Simulation summary

In experiments on unstrained ZnS (4H, P63mc), the band gap is 3.85 eV. 4H-ZnS ([112̄0] axis strained uniaxially by +1%) was studied in HSE06, where its calculated band-gap energy equals 3.39 eV.
Measurements on Cd0.25Zn0.75Se (alloy, F-43m) find a band gap of 2.46 eV (film, 15 K, photoluminescence). Within CAM-B3LYP, ordered Cd₀.₂₅Zn₀.₇₅Se (#160) is found to have a calculated band-gap energy of 4.34 eV.